Relaxed structures from a DFT study of interstitial Ar in CdTe (F-43m)

They can include metastable forms and reference structures, such as a clean host or a free molecule. Learned potentials proposed many of the starting structures, and made any amorphous part.

A periodic cell (ArCd27Te27), relaxed in r2SCAN+rVV10:
55
Lattice="9.7754 0 -9.7754 0 9.7754 -9.7754 9.7754 9.7754 0" pbc="T T T"
Te 14.661 14.672 -17.974
Te 11.396 11.402 -17.91
Te 17.918 17.928 -17.922
Cd 9.784 6.546 -16.288
Cd 13.02 9.785 -16.269
Te 8.126 11.424 -14.653
Te 14.653 11.362 -14.65
Te 11.336 14.672 -14.654
Ar 14.657 14.684 -14.653
Te 17.977 14.67 -14.665
Te 14.664 18.007 -14.659
Te 11.385 8.159 -14.646
Cd 9.766 3.274 -13.011
Cd 13.006 6.546 -13.006
Cd 9.754 9.806 -13.048
Cd 16.272 9.785 -13.013
Cd 6.602 6.627 -12.948
Cd 12.941 12.982 -12.924
Te 11.385 4.892 -11.387
Te 14.641 8.16 -11.386
Te 4.861 11.417 -11.393
Te 17.915 11.398 -11.392
Te 8.125 14.673 -11.399
Te 11.402 17.912 -11.404
Te 8.185 8.206 -11.33
Te 11.342 11.371 -11.34
Te 14.667 14.669 -11.328
Cd 6.514 3.254 -9.754
Cd 13.012 3.278 -9.763
Cd 3.25 6.529 -9.753
Cd 16.284 6.545 -9.782
Cd 0.01 9.778 -9.774
Cd 6.447 9.788 -9.759
Cd 9.757 13.094 -9.758
Cd 9.749 6.484 -9.746
Cd 13.047 9.801 -9.747
Te 11.329 8.202 -8.18
Te 8.186 11.345 -8.191
Te 8.124 4.875 -8.12
Te 4.863 8.145 -8.123
Te 14.65 11.42 -8.123
Te 11.398 14.672 -8.13
Cd 12.953 6.635 -6.59
Cd 6.606 12.965 -6.603
Cd 6.527 0.033 -6.523
Cd 3.245 3.281 -6.491
Cd 9.769 3.264 -6.505
Cd 6.504 6.53 -6.503
Cd 9.758 9.79 -6.448
Te 4.864 4.907 -4.864
Te 8.12 8.146 -4.864
Te 11.392 11.417 -4.866
Cd 3.242 0.027 -3.244
Cd 6.491 3.278 -3.243
Cd 9.749 6.531 -3.245

A periodic cell (ArCd64Te64), relaxed in r2SCAN+rVV10:
129
Lattice="-13.0339 0 13.0339 0 13.0339 13.0339 -13.0339 13.0339 0" pbc="T T T"
Cd -6.503 6.505 0.019
Cd -9.776 9.779 0.019
Cd -6.506 3.259 3.254
Cd -9.774 6.515 3.26
Cd -3.253 6.51 3.257
Cd -13.028 9.782 3.254
Cd -6.516 9.772 3.259
Cd -16.288 13.031 3.256
Cd -9.778 13.033 3.259
Te -4.883 4.886 4.887
Te -8.144 8.141 4.888
Te -11.399 11.4 4.889
Te -14.656 14.662 4.881
Cd -6.498 0.027 6.5
Cd -9.773 3.258 6.516
Cd -3.249 3.259 6.508
Cd -13.031 6.515 6.515
Cd -6.515 6.513 6.516
Cd -0.012 6.509 6.509
Cd -16.261 9.787 6.502
Cd -9.773 9.77 6.517
Cd -3.258 9.771 6.516
Cd -13.027 13.035 6.509
Cd -6.516 13.029 6.517
Cd -9.777 16.272 6.514
Te -8.145 4.885 8.145
Te -11.403 8.142 8.145
Te -4.887 8.141 8.145
Te -14.647 11.41 8.143
Te -8.146 11.399 8.146
Te -17.912 14.675 8.143
Te -11.404 14.652 8.145
Te -14.667 17.919 8.144
Cd -9.781 0.021 9.781
Cd -13.034 3.257 9.78
Cd -6.516 3.258 9.773
Cd -16.271 6.509 9.784
Cd -9.774 6.514 9.774
Cd -3.259 6.514 9.774
Cd -13.03 9.773 9.773
Cd -6.517 9.771 9.773
Cd -0.021 9.781 9.779
Cd -9.774 13.028 9.775
Cd -3.258 13.034 9.779
Cd -16.264 13.059 9.755
Cd -13.051 16.271 9.756
Cd -6.512 16.272 9.78
Cd -19.445 9.874 9.854
Cd -9.861 19.471 9.868
Te -11.403 4.885 11.404
Te -14.651 8.144 11.408
Te -8.145 8.142 11.403
Te -11.402 11.4 11.402
Te -4.888 11.4 11.4
Te -21.18 14.673 11.408
Te -14.658 14.665 11.418
Te -8.145 14.652 11.406
Te -17.923 17.921 11.402
Te -14.672 21.179 11.405
Te -17.847 11.472 11.47
Te -11.464 17.858 11.468
Cd -9.779 3.257 13.035
Cd -13.032 6.51 13.033
Cd -6.516 6.516 13.032
Cd -9.773 9.773 13.031
Cd -3.255 9.782 13.03
Cd -13.028 13.027 13.029
Cd -6.507 13.035 13.03
Cd -16.297 16.296 13.03
Cd -16.267 9.755 13.058
Cd -19.57 13.052 13.052
Cd -9.755 16.269 13.055
Cd -13.053 19.569 13.053
Te -8.144 11.41 14.648
Te -17.914 21.18 14.649
Te -14.66 4.881 14.661
Te -17.915 8.142 14.673
Te -11.407 8.144 14.652
Te -21.18 11.406 14.674
Te -14.662 11.417 14.665
Te -24.439 14.658 14.662
Te -17.911 14.659 14.66
Te -11.418 14.664 14.662
Te -4.879 14.662 14.659
Te -21.182 17.919 14.654
Te -14.661 17.909 14.661
Te -8.142 17.918 14.671
Te -11.404 21.179 14.671
Te -14.657 24.44 14.658
Cd -9.784 6.51 16.273
Cd -13.055 9.755 16.269
Cd -6.505 9.787 16.263
Cd -16.299 13.029 16.297
Cd -9.755 13.058 16.267
Cd -26.059 16.295 16.292
Cd -19.573 16.267 16.267
Cd -13.031 16.296 16.297
Cd -16.268 19.571 16.268
Te -17.852 17.851 17.85
Te -21.172 21.18 17.843
Te -14.668 8.142 17.918
Te -17.923 11.398 17.923
Te -11.468 11.471 17.851
Te -21.181 14.651 17.92
Te -14.664 14.659 17.909
Te -8.142 14.674 17.913
Te -24.432 17.918 17.923
Te -11.402 17.92 17.922
Te -14.647 21.18 17.912
Te -17.917 24.437 17.917
Cd -19.449 19.461 19.449
Cd -9.852 9.876 19.453
Cd -13.054 13.054 19.569
Cd -16.269 16.268 19.571
Te -14.673 11.406 21.18
Te -17.919 14.652 21.182
Te -11.407 14.67 21.18
Te -21.174 17.855 21.176
Te -14.654 17.918 21.181
Te -24.503 21.186 21.174
Ar -21.171 21.185 21.175
Te -17.839 21.178 21.17
Te -21.17 24.518 21.175
Te -14.659 14.659 24.44
Te -17.921 17.918 24.433
Te -24.431 24.431 24.432
Te -21.165 21.184 24.507
Cd -16.29 16.294 26.061
Cd -26.056 26.061 26.058

A periodic cell (ArCd27Te27), relaxed in HSE06:
55
Lattice="9.7754 0 -9.7754 0 9.7754 -9.7754 9.7754 9.7754 0" pbc="T T T"
Te 14.661 14.672 -17.974
Te 11.396 11.402 -17.91
Te 17.918 17.928 -17.922
Cd 9.784 6.546 -16.288
Cd 13.02 9.785 -16.269
Te 8.126 11.424 -14.653
Te 14.653 11.362 -14.65
Te 11.336 14.672 -14.654
Ar 14.657 14.684 -14.653
Te 17.977 14.67 -14.665
Te 14.664 18.007 -14.659
Te 11.385 8.159 -14.646
Cd 9.766 3.274 -13.011
Cd 13.006 6.546 -13.006
Cd 9.754 9.806 -13.048
Cd 16.272 9.785 -13.013
Cd 6.602 6.627 -12.948
Cd 12.941 12.982 -12.924
Te 11.385 4.892 -11.387
Te 14.641 8.16 -11.386
Te 4.861 11.417 -11.393
Te 17.915 11.398 -11.392
Te 8.125 14.673 -11.399
Te 11.402 17.912 -11.404
Te 8.185 8.206 -11.33
Te 11.342 11.371 -11.34
Te 14.667 14.669 -11.328
Cd 6.514 3.254 -9.754
Cd 13.012 3.278 -9.763
Cd 3.25 6.529 -9.753
Cd 16.284 6.545 -9.782
Cd 0.01 9.778 -9.774
Cd 6.447 9.788 -9.759
Cd 9.757 13.094 -9.758
Cd 9.749 6.484 -9.746
Cd 13.047 9.801 -9.747
Te 11.329 8.202 -8.18
Te 8.186 11.345 -8.191
Te 8.124 4.875 -8.12
Te 4.863 8.145 -8.123
Te 14.65 11.42 -8.123
Te 11.398 14.672 -8.13
Cd 12.953 6.635 -6.59
Cd 6.606 12.965 -6.603
Cd 6.527 0.033 -6.523
Cd 3.245 3.281 -6.491
Cd 9.769 3.264 -6.505
Cd 6.504 6.53 -6.503
Cd 9.758 9.79 -6.448
Te 4.864 4.907 -4.864
Te 8.12 8.146 -4.864
Te 11.392 11.417 -4.866
Cd 3.242 0.027 -3.244
Cd 6.491 3.278 -3.243
Cd 9.749 6.531 -3.245

A periodic cell (ArCd27Te27), relaxed in DD-RSH-CAM:
55
Lattice="9.7754 0 -9.7754 0 9.7754 -9.7754 9.7754 9.7754 0" pbc="T T T"
Te 14.661 14.672 -17.974
Te 11.396 11.402 -17.91
Te 17.918 17.928 -17.922
Cd 9.784 6.546 -16.288
Cd 13.02 9.785 -16.269
Te 8.126 11.424 -14.653
Te 14.653 11.362 -14.65
Te 11.336 14.672 -14.654
Ar 14.657 14.684 -14.653
Te 17.977 14.67 -14.665
Te 14.664 18.007 -14.659
Te 11.385 8.159 -14.646
Cd 9.766 3.274 -13.011
Cd 13.006 6.546 -13.006
Cd 9.754 9.806 -13.048
Cd 16.272 9.785 -13.013
Cd 6.602 6.627 -12.948
Cd 12.941 12.982 -12.924
Te 11.385 4.892 -11.387
Te 14.641 8.16 -11.386
Te 4.861 11.417 -11.393
Te 17.915 11.398 -11.392
Te 8.125 14.673 -11.399
Te 11.402 17.912 -11.404
Te 8.185 8.206 -11.33
Te 11.342 11.371 -11.34
Te 14.667 14.669 -11.328
Cd 6.514 3.254 -9.754
Cd 13.012 3.278 -9.763
Cd 3.25 6.529 -9.753
Cd 16.284 6.545 -9.782
Cd 0.01 9.778 -9.774
Cd 6.447 9.788 -9.759
Cd 9.757 13.094 -9.758
Cd 9.749 6.484 -9.746
Cd 13.047 9.801 -9.747
Te 11.329 8.202 -8.18
Te 8.186 11.345 -8.191
Te 8.124 4.875 -8.12
Te 4.863 8.145 -8.123
Te 14.65 11.42 -8.123
Te 11.398 14.672 -8.13
Cd 12.953 6.635 -6.59
Cd 6.606 12.965 -6.603
Cd 6.527 0.033 -6.523
Cd 3.245 3.281 -6.491
Cd 9.769 3.264 -6.505
Cd 6.504 6.53 -6.503
Cd 9.758 9.79 -6.448
Te 4.864 4.907 -4.864
Te 8.12 8.146 -4.864
Te 11.392 11.417 -4.866
Cd 3.242 0.027 -3.244
Cd 6.491 3.278 -3.243
Cd 9.749 6.531 -3.245
